Computed values

InAu2AsS4 [P1], on the lattice of InAu2AsSe4 | HSE06 hybrid DFT | calculated lowest direct bandgap 2.285 eV
ZrTeH2 [R3m] | TASK | calculated lowest direct bandgap 1.114 eV
scheelite-type CaMoO4, [110] axis strained by +3%, remaining dimensions unchanged | r2SCAN0 | calculated lowest direct bandgap 6.102 eV [measured: unstrained CaMoO4 (I41/a): band gap = 3.87 eV (powder, optical band gap)]
AgAlSnS4 [I-4], biaxially strained by +1.6% in the (001) plane, cell otherwise fixed | HSE06 hybrid DFT | calculated lowest direct bandgap 2.865 eV
MgCd2ZnS4 [P3m1] | OFR2 | calculated lowest direct bandgap 1.610 eV
ordered MgSe0.5Te0.5 [I-42d], pressurized to 4.5 GPa | r2SCAN meta-GGA | calculated lowest direct bandgap 3.231 eV
Ba2Sc2O5 [P4/mmm] | DFT (PBEsol) | calculated lowest direct bandgap 1.582 eV
Li2InGaO4 [I-4], pressurized to 6 GPa | B3PW91 | calculated lowest direct bandgap 4.313 eV
RbCdYF6 [P312], on the lattice of RbCdBiF6 | HSE06 hybrid DFT | calculated lowest direct bandgap 7.148 eV
Na2YBiTe4 [P2/m], +1% equibiaxial strain in (100) | DSH | calculated lowest direct bandgap 2.206 eV
In4GaAl3As8 [P-4m2] | HSE06 hybrid DFT | calculated lowest direct bandgap 1.256 eV
Zn3Mg2STe4 [R3m] | HSE06 hybrid DFT | calculated lowest direct bandgap 1.397 eV
SnGe3Se3Te [Pm], -1.6% equibiaxial strain in (001) | LC-ωPBE | calculated lowest direct bandgap 4.426 eV
zinc-blende BeS, biaxially strained by +2% in the (111) plane, cell otherwise fixed | HSE06 hybrid DFT | calculated lowest direct bandgap 6.489 eV
FrInO2 [I-42d], [100] axis strained uniaxially by +2% | DD-r2SCANH | calculated lowest direct bandgap 4.200 eV
Sr4MgSe5 [R-3m], in the Ca4MgSe5 lattice | DFT (PBEsol) | calculated lowest direct bandgap 2.362 eV
Sr2ScO3Cl [P4/nmm] | HSE06 hybrid DFT | calculated lowest direct bandgap 5.795 eV
Li3VSe2Te2 [Cmm2], in the Li3NbSe2Te2 lattice | HSE06 hybrid DFT | calculated lowest direct bandgap 2.299 eV
Cs2Rb2CdP2 [R-3m] | optB88-vdW | calculated lowest direct bandgap 0.915 eV
BaAuO2 [C2/m], in the CaAuO2 lattice | HSE06 hybrid DFT | calculated lowest direct bandgap 3.193 eV
Be3Cd5S8 [R3m] | DFT (PBEsol) | calculated lowest direct bandgap 1.550 eV
AlBrI2 [Cm] | HSE06+D3 | calculated lowest direct bandgap 3.412 eV
Li2TlSbO4 [I-42m] | GAM | calculated lowest direct bandgap 2.228 eV
MgZnSSe [P-4m2], +2% biaxial strain in the (001) plane | r2SCAN0 | calculated lowest direct bandgap 4.139 eV